Computed values

Calculations on CaTaWC (Amm2, orthorhombic) (spin-unpolarized) with r²SCAN yield a volume of 19.4 Å³ per atom.
With r²SCAN+rVV10, we obtain for B2PS (P-3m1, trigonal) a volume of 12.7 Å³ per atom.
Calculations on Ni2Rh2O5 (Pnma, orthorhombic) with r²SCAN+U yield a formation energy of -0.98 eV per atom.
Calculations on TiFeRh2 (Fm-3m) with r²SCAN yield a largest atomic moment of 3.42 μB, a magnetisation of 0.90 T, a size of the spin polarisation at Fermi level of 54 % and a lead of parallel spins over the best other order of 63 meV per magnetic atom.
Calculations on NbMoMn3P5 (Pnma, orthorhombic) with r²SCAN+rVV10 yield a magnetic moment of 0.00 μB per atom.
With r²SCAN+rVV10, we obtain for MnSnS2 (Pmn2_1, orthorhombic) a formation energy of -0.79 eV per atom.
With r²SCAN, we obtain for the (211) surface plane of HfTe (I4_1md, tetragonal) a surface energy of 1.01 J/m².
Calculations on Hf3Cr3Si3H2 (Pmmn, orthorhombic) with r²SCAN yield a bulk modulus of 141 GPa.
With r²SCAN, we obtain for SrCrSi (P4/nmm) a magnetic moment of 0.00 μB per atom.
Calculations on Pb3TiO4 (P42/mbc) with r²SCAN+U+rVV10 yield a volume of 18.2 Å³ per atom.
With r²SCAN+rVV10, we obtain for NiAs-type vanadium monotelluride a density of 6.58 g/cm³, an energy above competing phases of -61 meV/atom and a cohesive energy of 4.35 eV/atom.
Calculations on Gd2VO5 (Pna21) with r²SCAN+U yield a largest atomic moment of 6.85 μB, a magnetisation of 0.00 T and a lead of parallel spins over the best other order of -3 meV per magnetic atom.
With HSE, we obtain for Na15CaIn4O9F11 (R3m, rhombohedral) a theoretical band gap with spin-orbit coupling of 1.81 eV.
With r²SCAN+U, we obtain for Cu3BeO4 (P4_2/mmc, tetragonal) a density of 5.63 g/cm³.
Calculations on Mn2SiC (P6_3/mmc, hexagonal) with r²SCAN yield a shear modulus of 109 GPa and a Young's modulus of 275 GPa.
Calculations on Mg4SnO5 (P4mm, tetragonal) with r²SCAN+rVV10 yield a magnetic moment of 0.00 μB per atom.
With r²SCAN, we obtain for the (105) surface of La3MnPO3Te (P4/nmm) a surface energy of 0.75 J/m².
With r²SCAN+U, we obtain for perovskite HoVO3 a volume of 11.1 Å³ per atom. In the lab, it shows a volume of 11.35 Å³/atom (diffraction).
Calculations on Ti4MnGa3 (P4/mmm, tetragonal) with r²SCAN yield a bulk modulus of 100 GPa.
Calculations on Ca3Ag4Au3 (Pnma, orthorhombic) with r²SCAN yield a formation energy of -0.49 eV per atom.
With r²SCAN, we obtain for BaRu2O7 (Ama2, orthorhombic) a density of 5.67 g/cm³, an energy above competing phases of 189 meV/atom and a cohesive energy of 4.77 eV/atom.
Calculations on Ag3ScO3 (P-1, triclinic) with r²SCAN yield a volume of 14.7 Å³ per atom.
Calculations on CaY2HfSe6 (P21/c) with r²SCAN yield a volume of 29.0 Å³ per atom.
Calculations on barium sulfate (P4/nmm, tetragonal) with HSE yield a theoretical band gap of 6.51 eV.
With r²SCAN, we obtain for Cs2Ag3HfF12 (C2, monoclinic) a density of 4.72 g/cm³, an energy above competing phases of 36 meV/atom and a cohesive energy of 3.98 eV/atom.
With r²SCAN, we obtain for CaAl5P3 (P2_1/m, monoclinic) a density of 2.42 g/cm³, an energy above competing phases of 78 meV/atom, a cohesive energy of 3.95 eV/atom and a states at Fermi level of 0.12 per eV per atom.
With r²SCAN+DMFT at 600 K with a fixed double counting, paramagnetic, we obtain for Hf2Ti3C4 (C2/m, monoclinic) a paramagnet's gap by DMFT of 0.0 eV, a mass enhancement by DMFT of 1.06, an electronic heat capacity coefficient γ by DMFT, per formula unit of 5.6 mJ/(mol K²), an instantaneous local moment by DMFT of 1.5 μB and a lasting local moment by DMFT of 0.08 μB.
Calculations on Zn3AlSb3 (P-4m2) with r²SCAN+rVV10 yield a formation energy of -0.05 eV per atom.
With r²SCAN, we obtain for Li2PtTeSe5 (P2_1/c, monoclinic) (spin-unpolarized) a density of 6.20 g/cm³ and a cohesive energy of 3.25 eV/atom.
Calculations on AgNbS2 (P-6m2, hexagonal) with r²SCAN+rVV10 yield a formation energy of -0.95 eV per atom.
With r²SCAN, we obtain for Hf5Fe2Cu (R-3m, rhombohedral) (remark: the magnetic order is undecided) a largest atomic moment of 1.99 μB, a magnetisation of 0.17 T, a size of the spin polarisation at Fermi level of 42 % and a lead of parallel spins over the best other order of 3 meV per magnetic atom.
With r²SCAN, we obtain for Sr2YAlO5 (P2_1/c, monoclinic) a density of 4.65 g/cm³ and an energy above competing phases of 7 meV/atom.